{"formula": "KYCuO3", "sg": "Imm2, #44", "xc": "PBEsol", "lattice constant a [Å]": 3.371, "lattice constant b [Å]": 3.903, "lattice constant c [Å]": 11.97, "density [g/cm³]": 5.052, "mean distance to the nearest neighbour [Å]": 2.048}
{"formula": "Sr3HfTiO7", "sg": "I4mm, #107", "xc": "r2SCAN", "calculated band gap [eV]": 2.29}
{"formula": "KSnS2", "sg": "R-3m, #166", "case": "+3% uniaxial deformation along [0001], cell otherwise fixed", "xc": "PBEsol", "mean distance to the nearest neighbour [Å]": 2.857, "shortest distance from K to its first shell of neighbours [Å]": 3.218, "longest distance from K to its first shell of neighbours [Å]": 3.218}
{"formula": "Fe2B2O5", "sg": "P-1", "xc": "r2SCAN", "net moment [μB/atom]": 0.45}
{"formula": "cubic BaTiO3", "sg": "Pm-3m, #221", "expt.": "band gap = 3.41 eV (thermal gap from high-temperature equilibrium conductivity (above 600 C), conductivity minimum vs PO2)", "xc": "PBEsol", "calculated band gap [eV]": 1.80}
{"formula": "Cd3ZnS4", "sg": "Pm", "xc": "PBE", "hole mass (harmonic mean over directions) [m_e]": 0.329}
{"formula": "Cd6S5Se", "sg": "P-4m2, #115", "xc": "Stillinger-Weber (force field)", "remark": "without LO-TO splitting", "top optical phonon [cm-1]": 381}
{"formula": "CdSn3Cu2O6", "sg": "P4mm", "xc": "r2SCAN", "net moment [μB/atom]": 0.03}
{"formula": "ordered Mg0.5Zn0.5Te", "sg": "Cm, #8", "case": "Cm atomic arrangement with 54% mixed pairs", "xc": "PBE", "volume [Å³/atom]": 31.8}
{"formula": "ordered Ba0.5Sr0.5HfO3", "sg": "Fm-3m, #225", "xc": "MACE-MPA-0+D3(BJ) (machine-learned potential)", "lowest optical phonon at the zone centre (negative if imaginary) [cm⁻¹]": -126.6}
{"formula": "PtS2", "case": "sheet", "xc": "r2SCAN", "mean in-plane Young's modulus of the sheet [N/m]": 89.42}
{"formula": "ordered Sn0.25Ge0.625Si0.125", "sg": "R3m, #160", "case": "ε_biax = -1% in the (0001) plane", "xc": "PBEsol", "lattice constant a [Å]": 4.075, "lattice constant c [Å]": 41.44, "density [g/cm³]": 5.254, "mean distance to the nearest neighbour [Å]": 2.503, "shortest distance from Sn to its first shell of neighbours [Å]": 2.578, "longest distance from Sn to its first shell of neighbours [Å]": 2.714}
{"formula": "SrZrPd2As2", "sg": "R3m, #160", "xc": "PET-OMat-S (machine-learned potential)", "energy of formation [eV/atom]": -0.81}
{"formula": "TaNbO5", "sg": "Cm, #8", "case": "shear strain of +6.75% between the [100] and [010] directions", "xc": "PW91", "calculated band gap [eV]": 2.21}
{"formula": "Zn3CSe", "sg": "Pmmm, #47", "xc": "LDA", "energy of formation [eV/atom]": 0.28}
{"formula": "zinc-blende InBi", "case": "ε_biax = +2% in the (110) plane", "expt.": "unstrained InBi (P4/nmm): volume = 29.88 Å³/atom (diffraction)", "xc": "PET-OMat-S (machine-learned potential)", "volume [Å³/atom]": 41.4}
{"formula": "Sn3S2Te", "sg": "P-3m1, #164", "case": "constrained to the Pb3S2Te lattice", "xc": "PBE", "mean distance to the nearest neighbour [Å]": 3.059, "mean distance from the Sn site to its 6 nearest neighbours [Å]": 3.098}
{"formula": "LaYAl2O6", "sg": "R32", "case": "+0.5% biaxial strain in the (0001) plane", "xc": "PBE", "volume [Å³/atom]": 10.9}
{"formula": "ordered Ta0.25Nb0.75N", "sg": "C2/m, #12", "xc": "PET-OMat-S (machine-learned potential)", "energy of formation [eV/atom]": -0.96}
{"formula": "ordered In0.5Al0.5As0.5Sb0.5", "sg": "R3m, #160", "case": "P = 2 GPa", "xc": "PBE", "volume [Å³/atom]": 28.6}
{"formula": "ordered ZnSe0.5Te0.5", "case": "ultrathin sheet, constrained to the Sn2SeTe lattice", "xc": "PBEsol", "remark": "doubtful: a control may not isolate what it is meant to, or may not be quite as described", "mean distance to the nearest neighbour [Å]": 2.526, "height between the outermost atoms [Å]": 3.254, "mean distance from the Zn site to its 5 nearest neighbours [Å]": 2.639}
{"formula": "TiVSi2", "sg": "Pmmm, #47", "xc": "PBE", "lowest optical phonon at the zone centre (negative if imaginary) [cm⁻¹]": 65.32}
{"formula": "RbTlPtI6", "sg": "F-43m, #216", "xc": "PET-OMat-S (machine-learned potential)", "remark": "without LO-TO splitting", "top optical phonon [cm-1]": 174}
{"formula": "Sr2TiRuO6", "sg": "P4/mmm, #123", "case": "ε_biax = +3% in the (001) plane", "xc": "PBE", "volume [Å³/atom]": 12.8}